DFT results

At the N12-SX level, a Co substitutional on Zn in stannite-type ZnCu<sub>2</sub>GeTe<sub>4</sub> (1 in 4) (remark: doubtful) shows a theoretical widest gap near the Fermi level of 0.375 eV and a theoretical gap between filled and empty levels of 0.375 eV.
At the r2SCANh level, a neutral Ga monovacancy in GaCd<sub>2</sub>LiS<sub>4</sub> [I-42m] (32-atom cell) shows a theoretical widest gap near the Fermi level of 1.753 eV, a theoretical gap between filled and empty levels of 0.923 eV, a net spin moment of the cell of 3 μB and a largest spin moment on one atom of 0.415 μB.
At the HSE06 level, tetragonal ZrO<sub>2</sub> shows a theoretical widest gap near the Fermi level of 5.711 eV and a theoretical gap between filled and empty levels of 5.711 eV. Experiment gives it a band gap of 5.8 eV (tetragonal).
According to r2SCAN+D3(BJ)-ATM, P substituting for O (site 3 of 3) in Ca2Al2O5 [Ima2] (1 in 20) has a theoretical widest gap near the Fermi level of 2.649 eV and a theoretical gap between filled and empty levels of 0.991 eV.
According to LC-ωPBE, a neutral O vacancy (site 2 of 2) in Ca2Mn2O2SSe [P1] (32-atom cell) has a theoretical widest gap near the Fermi level of 7.032 eV, a theoretical gap between filled and empty levels of 7.032 eV, a net spin moment of the cell of 0.000 μB and a largest spin moment on one atom of 4.204 μB.
According to HSE06, a Sb substitutional on Sn in SnGeSi<sub>3</sub> [R-3m] (1 in 6) has a theoretical widest gap near the Fermi level of 0.437 eV and a theoretical gap between filled and empty levels of 0.000 eV.
According to DD-RSH-CAM, a vanadium substitutional on Hf in HfS<sub>3</sub> [P2<sub>1</sub>/m] (1 in 8) has a theoretical widest gap near the Fermi level of 2.221 eV, a theoretical gap between filled and empty levels of 2.221 eV, a net spin moment of the cell of 1 μB and a largest spin moment on one atom of 1.616 μB. Measurements on undoped HfS3 (ZrSe3 type, P21/m) find an optical gap of 2.8 eV (optical absorption).
According to r2SCAN, Ra substituting for Rb in α-RbN3 [I4/mcm] (1 in 8) has a theoretical widest gap near the Fermi level of 4.321 eV and a theoretical gap between filled and empty levels of 0.000 eV.
At the HSE06 level, a neutral Cu-on-S antisite (next to 3 Cu and 1 Zr) in a sheet of Cu2ZrS3 (36-atom cell) shows a theoretical widest gap near the Fermi level of 1.393 eV, a theoretical gap between filled and empty levels of 0.470 eV, a net spin moment of the cell of 1 μB and a largest spin moment on one atom of 0.192 μB.
According to r2SCANh, VKS<sub>2</sub>O<sub>8</sub> [R-3] (remark: doubtful) has a theoretical widest gap near the Fermi level of 2.484 eV.
According to GW (G0W0@r2SCAN), AgNCO [R-3] has a theoretical widest gap near the Fermi level of 4.908 eV and a theoretical gap between filled and empty levels of 4.908 eV.
According to PBEsol, a Cd substitutional on Zn in SnZnSc<sub>2</sub>N<sub>4</sub> [Pm] (1 in 4) has a theoretical widest gap near the Fermi level of 0.754 eV and a theoretical gap between filled and empty levels of 0.754 eV.
At the HSE06+D3(BJ) level, a F substitutional on O (3-fold site) in orthorhombic CuGeO<sub>3</sub> (1 in 18) (remark: not the ground state) shows a theoretical widest gap near the Fermi level of 1.621 eV, a theoretical gap between filled and empty levels of 0.217 eV, a net spin moment of the cell of 5 μB and a largest spin moment on one atom of 0.773 μB. As measured, undoped CuGeO3 (orthorhombic chain germanate, Pmma) has a band gap of 3.5 eV (optical absorption).
According to PBE0, a neutral Ge monovacancy in CaGeO<sub>3</sub> [R-3] (40-atom cell) has a theoretical widest gap near the Fermi level of 3.174 eV, a theoretical gap between filled and empty levels of 0.000 eV, a net spin moment of the cell of 2.001 μB and a largest spin moment on one atom of 0.631 μB.
At the HSE06 level, a Ta substitutional on Hf in Ti<sub>3</sub>HfSi<sub>2</sub>C<sub>6</sub> [P3m1] (1 in 4) (remark: doubtful: the k-mesh, or the interpolation on it, may be too coarse) shows a theoretical widest gap near the Fermi level of 1.109 eV.
According to rSCAN, tetragonal WSrO<sub>4</sub> has a theoretical widest gap near the Fermi level of 4.754 eV and a theoretical gap between filled and empty levels of 4.754 eV.
At the evGW0@r2SCAN level, rhombohedral AlBiO<sub>3</sub> [R3c] shows a theoretical widest gap near the Fermi level of 4.067 eV and a theoretical gap between filled and empty levels of 4.067 eV.
According to HSE06, V substituting for Si in CuSiO3 [Pmma] (1 in 8) (remark: not the ground state; doubtful) has a theoretical widest gap near the Fermi level of 2.471 eV. Experiment gives undoped CuSiO3 (dehydrated dioptase, R-3) a band gap of 3.52 eV (powder, 300 K, UV-VIS reflectance).
According to HSE06, a Ba substitutional on Ra in OsYRa<sub>2</sub>O<sub>6</sub> [Fm-3m] (1 in 8) (remark: not the ground state) has a theoretical widest gap near the Fermi level of 1.807 eV, a theoretical gap between filled and empty levels of 1.807 eV, a net spin moment of the cell of 12 μB and a largest spin moment on one atom of 2.181 μB.
According to DD-r2SCANH, a Bi substitutional on Ge (site 1 of 2) in GeS<sub>2</sub> [Fdd2] (1 in 12) has a theoretical widest gap near the Fermi level of 1.817 eV, a theoretical gap between filled and empty levels of 1.735 eV, a net spin moment of the cell of 1 μB and a largest spin moment on one atom of 0.261 μB. Experiment gives undoped GeS2 (phase not stated) a band gap of 3.4 eV.
According to HSE06, Al<sub>4</sub>Ga<sub>3</sub>As<sub>7</sub> [Imm2] has a theoretical widest gap near the Fermi level of 2.053 eV and a theoretical gap between filled and empty levels of 2.053 eV.
At the HSE06 level, a Cu substitutional on Mg in Zn<sub>2</sub>MgO<sub>3</sub> [C222<sub>1</sub>] (1 in 8) shows a theoretical widest gap near the Fermi level of 2.978 eV, a theoretical gap between filled and empty levels of 2.978 eV, a net spin moment of the cell of 1 μB and a largest spin moment on one atom of 0.778 μB. In the lab, Zn2MgO3 (alloy, P63mc) shows a band gap of 3.99 eV (film, optical transmission).
At the M05-2X level, Al<sub>5</sub>NP<sub>4</sub> [I-4] shows a theoretical widest gap near the Fermi level of 4.334 eV and a theoretical gap between filled and empty levels of 4.334 eV.
According to HLE17, a Ru substitutional on Ge in chalcopyrite CdGeAs<sub>2</sub> (1 in 8) has a theoretical widest gap near the Fermi level of 0.215 eV and a theoretical gap between filled and empty levels of 0.215 eV. Measurements on undoped CdGeAs2 (I-42d) find a band gap of 0.53 eV.